Calculated properties

BaSrLaSc2AlO8 [Pc] / r²SCAN / mean atomic volume 13.9 A^3/atom
CuInO [P3] / r²SCAN / formation energy -0.97 eV/atom
hexagonal Ca₅O₁₃V₃ [P6₃/m] / r²SCAN / mass per unit volume 3.21 g/cm³ / decomposition energy (negative if stable) 9 meV per atom / cohesive energy 5.94 eV/atom
monoclinic V₃O₅ (trivanadium pentoxide) [P2/c] / r2SCAN+U / shear modulus 94 GPa / Young's modulus 245 GPa
monoclinic IrO₄Sn [P2/c] / r2SCAN+rVV10 / formation energy -1.33 eV/atom
Sc2Ge [P4/nmm] / r²SCAN (remark: the magnetic order is undecided) / maximum on-site magnetic moment 0.06 Bohr magnetons / μ0M 0.02 T / magnitude of the spin polarisation of the Fermi-level density of states 12 % / energy gain of the FM state over the most stable alternative spin configuration 1 meV per magnetic atom
trigonal As₃F [P3̄] / r2SCAN+rVV10 / shear modulus 13 GPa / Young's modulus 33 GPa
orthorhombic IrO₄Sr [Pbcn] / r²SCAN / magnetic moment 0.00 Bohr magnetons per atom
orthorhombic SnO (tin(II) oxide) [Pbca] / r2SCAN+rVV10 / mass per unit volume 5.88 g/cm³ / decomposition energy (negative if stable) 60 meV per atom / cohesive energy 4.56 eV/atom; vs expt.: SnO (P4/nmm): cohesive energy 837.1 kJ/mol (enthalpy of atomisation at 298.15 K); SnO (tetragonal, P4/nmm): density 6.446 g/cm³ (273 K)
rhombohedral AlHfMgO₆Sc [R3] / r²SCAN / formation energy -3.47 eV/atom
PdH [F-43m] / r2SCAN+rVV10 / compression modulus 168 GPa; vs expt.: PdH (Fm-3m): bulk modulus 159 GPa (X-ray diffraction to 100 GPa)
monoclinic GeIr₂O₅ [Cc] / r²SCAN / formation energy -1.13 eV/atom
L10-ordered GaMn(201) surface / r²SCAN / work function Φ 4.33 eV
orthorhombic MnRe [Pmc2₁] / r²SCAN / compression modulus 210 GPa
trigonal NiSb₅V₃ [P3̄m1] / r2SCAN+rVV10 / mass per unit volume 7.10 g/cm³ / decomposition energy (negative if stable) 303 meV per atom / cohesive energy 3.70 eV/atom / electronic density of states at the Fermi level N(EF) 0.58 per eV per atom
Nb2O3 [R-3c], (01-12) surface / r²SCAN / work function Φ 3.39 eV